Computed values

1. MgZnO$_{2}$ in P-4m2: SevenNet-0 (machine-learned potential) volume 12.4 Å³ per atom
2. lead metastannate (PbSnO$_{3}$) in Amm2: PW91 volume 14.3 Å³ per atom; vs observed: PbSnO3 (Fd-3m): volume = 15.39 Å³/atom (diffraction)
3. TiFeCl6, sheet: PBEsol formation energy -1.29 eV per atom
4. Ta$_{3}$SnS$_{6}$ in P6$_{3}$/mcm: SevenNet-0 (machine-learned potential) volume 21.7 Å³ per atom
5. Fe$_{3}$Co$_{10}$Pt in P3m1: EAM (force field) volume 11.4 Å³ per atom
6. InGaZnO4 in R3m, +1.6% biaxial strain in the (0001) plane: PBE lattice constant a 3.414 Å, lattice constant c 25.75 Å, density 6.014 g/cm³, mean distance to the nearest neighbour 2.017 Å, shortest distance from In to its first shell of neighbours 2.231 Å, longest distance from In to its first shell of neighbours 2.239 Å; vs observed: InGaZnO4 (R-3m): density = 6.1 g/cm³ (single crystal, epitaxial film, X-ray reflectivity)
7. SrRh2 in Fd-3m: LDA formation energy -0.25 eV per atom
8. orthorhombic lead fluoride: r2SCAN (remark: doubtful: it includes the strain energy of another functional's geometry) formation energy -2.58 eV per atom; vs observed: formation enthalpy = -2.294 eV/atom (orthorhombic)
9. ScGaAlN$_{3}$ in Imm2: PBE lowest optical phonon at the zone centre (negative if imaginary) 120.8 cm⁻¹, mean electronic relative permittivity 8.027, long-wavelength refractive index (mean over directions) 2.833
10. TlGeTe, sheet: LDA calculated band gap 0.00 eV
11. TaNbO$_{5}$ in P2/m, +2.25% shear deformation between [001] and [010]: PBEsol hole mass (harmonic mean over directions) 1.736 m_e, energy relative to the unstrained cell -0.085 meV/atom, shear stress 0.885 GPa
12. t-hafnium oxide, +1.5% (001) biaxial strain: PBEsol strain normal to the (001) plane -0.554 %
13. molybdenum diboride (MoB$_{2}$) in P6$_{3}$/mmc, +3% (11-20) biaxial strain: AM05 density of states within about 0.2 eV of the Fermi level 0.217 states/eV per atom
14. TiMoS$_{4}$ in P-6m2, +1.5% (0001) biaxial strain: PBE+D3(BJ) (remark: doubtful) density of states within about 0.2 eV of the Fermi level 0.236 states/eV per atom
15. KLuS2 in R-3m, at 0.5 GPa: PBEsol (remark: without LO-TO splitting) highest zone-center phonon 286 cm⁻¹; vs observed: KLuS2 (R-3m) at ambient pressure: highest zone-centre phonon = 287 cm⁻¹ (single crystal, 300 K, Raman)
16. Hf3ZrO8 in Amm2, +0.75% biaxial strain in the (010) plane: rev-vdW-DF2 calculated smallest direct gap 4.577 eV
17. GeSiO$_{4}$ in Fmmm, pressurized to 16 GPa: LDA hole mass (harmonic mean over directions) 1.786 m_e
18. Al$_{5}$P$_{4}$As in I-4, -3% biaxial strain in (001), no Poisson relaxation: PBE hole mass (harmonic mean over directions) 0.347 m_e
19. AlZrCN in P4/mmm, -1.5% (001) biaxial strain: PBE (remark: without LO-TO splitting) highest zone-center phonon 576 cm⁻¹
20. Cr$_{3}$Ga in Pm-3n: MACE-MPA-0 (machine-learned potential) (remark: without LO-TO splitting) highest zone-center phonon 267 cm⁻¹
21. ZnSiO3 in Imm2, +2.4% uniaxial strain along [100]: PBEsol hole mass (harmonic mean over directions) 0.974 m_e, energy relative to the unstrained cell 5.836 meV/atom, uniaxial stress, positive in tension 9.005 GPa
22. orthorhombic AlO6Sb2Ti in Pmm2, No. 25, same cell size and shape as Sb2TiFeO6: PBE magnetic moment 0.06 μB per atom
23. Ni$_{3}$Fe in R-3m, +2% strain along the [11-20] axis, no transverse cell relaxation: PBEsol magnetic moment 1.08 μB per atom; vs observed: unstrained Ni3Fe (Cu3Au type, Pm-3m): saturation moment per atom = 1.2 μB (0 K, ordered state)
24. PtLi$_{3}$Sn$_{4}$ in P2/m: PBEsol formation energy -0.28 eV per atom